DFT results

At the r²SCAN level, Al1 N2 Zr3 (10-10) (No. 194) (remark: on (10−10), with the saddle 0.54 eV below the gas) shows a barrier to splitting gaseous H2O in r2SCAN of 0.00 eV.
At the r²SCAN level, Cs1 Ge1 N3 Sc4 (No. 63) shows a density of 4.32 g/cm³, an energy above competing phases of 143 meV/atom, a cohesive energy of 5.40 eV/atom and a states at Fermi level of 0.05 per eV per atom.
According to r2SCAN+rVV10, Sb4 Te3 (No. 166) has a magnetic moment of 0.00 μB/atom.
According to HSE06, O12 V2 W3 (No. 60) has a theoretical band gap of 2.53 eV.
According to r²SCAN, the (0001) surface of Ti9Au2Si2C4N2 (R-3m) has a work function of 3.74 eV.
At the r²SCAN level, ThCr2Si2-type SrPd2Sb2 shows a formation energy of -0.82 eV/atom.
At the r²SCAN level, Be15 Se16 Zn1 (100) (No. 12) (remark: perhaps lowered by a distortion) shows a surface energy of 0.12 J/m2.
At the r²SCAN level, Ga2 Li3 Nb4 O8 (0001) (No. 166) (remark: on (0001), next to Ga) shows a barrier to splitting gaseous H2 in r2SCAN of 1.53 eV, a transition-state energy for splitting H2 in r2SCAN of 1.53 eV and an energy of H2's fragments side by side in r2SCAN of 1.36 eV.
At the a learned potential, on a structure that the potential relaxed and DFT didn't level, Ba3 K1 N8 Ta3 Zn1 (No. 14) shows a volume by a learned potential, on a structure that it relaxed and DFT didn't of 17.83 Å³ per atom, a formation energy by a learned potential, on a structure that it relaxed and DFT didn't of -1.020 eV per atom and an energy above rivals by a learned potential, on a structure that it relaxed and DFT didn't of 0.0 meV per atom.
According to r2SCAN+U+rVV10, Cu1 N1 O3 (10-14) (No. 167) has an ionization potential of 5.73 eV.
At the r²SCAN level, Mn3 O10 Se3 (No. 12) shows a formation energy of -1.39 eV/atom.
According to r²SCAN, N7 Si4 Y2 (No. 1) has a shear modulus of 85 GPa and a Young's modulus of 213 GPa.
At the r2SCAN+rVV10 level, Rh1 Te1 (No. 14) shows a volume of 20.1 Å³/atom. As measured, Rh1 Te1 (P63/mmc) has a volume of 19.51 Å³/atom (diffraction).
According to HSE06, Li2CaMg4Al2N6 (P-1) has a theoretical least direct gap of 3.50 eV.
According to r²SCAN, Gd3Al5O12 (Ia-3d) has a bulk modulus of 185 GPa.
At the r2SCAN+rVV10 level, Ga1 S18 Se6 Ta1 W11 (No. 193) shows a mean surface energy of the equilibrium shape of 0.38 J/m² and an elongation of the equilibrium shape of 1.
According to r²SCAN, B1 Cd2 In1 O5 (No. 55) has a bulk modulus of 145 GPa.
According to r²SCAN, Ba4 P2 S1 (010) (No. 9) has an adsorption energy of whole H2 in r2SCAN of -0.10 eV.
At the the study of doping limits (r2SCAN, against HSE06's band edges) level, kesterite Cu2BeSnS4 shows a p-type doping limit above the valence-band top of 0.13 eV and a n-type doping limit below the conduction-band bottom of 0.72 eV.
At the r2SCAN+rVV10 level, Nb5 Pb2 Te2 (No. 65) shows a volume of 22.3 Å³/atom.
At the r2SCAN+rVV10 level, S7 Ta4 Te1 (No. 156) shows a formation energy of -1.07 eV/atom.
According to r²SCAN, Ba2 Cu1 N2 Ni2 (No. 64) has a magnetic moment of 0.00 μB/atom.
According to r2SCAN+rVV10, Ba1 O6 Sr1 Te1 Zn1 (01-12) (No. 148) has a semilocal electron affinity of 1.78 eV and a semilocal ionisation energy of 4.94 eV.
According to HSE06+D3, Bi1 F24 P7 Pt2 (No. 160) has a theoretical band gap with spin-orbit coupling of 3.96 eV, a density of 3.66 g/cm³ and an energy above competing phases of 108 meV/atom.